Simulation summary

D019 MoRh₃ by DFT-PBE -> cell length a 5.498 Å, lattice parameter c 4.367 Å, calculated density 11.76 g/cc, mean NN distance 2.698 Å [measured: a = 5.456, c = 4.35 Å]
tantalum tungsten molybdenum sulfide TaWMo₂S₈ [Pmm2], +2.4% [100] uniaxial strain by GFN1-xTB (tight binding) -> atomic volume 17.4 Å³/atom
δ-AuSn by revPBE -> density of states N(E) averaged over approximately E_F ± 0.2 eV 0.317 states/eV per atom, average Fermi velocity 11.41 10⁵ m/s
hexagonal Rb3Sb [P63/mmc], -4.5% uniaxial strain along [1-100] by revPBE+D3 -> atomic volume 50.6 Å³/atom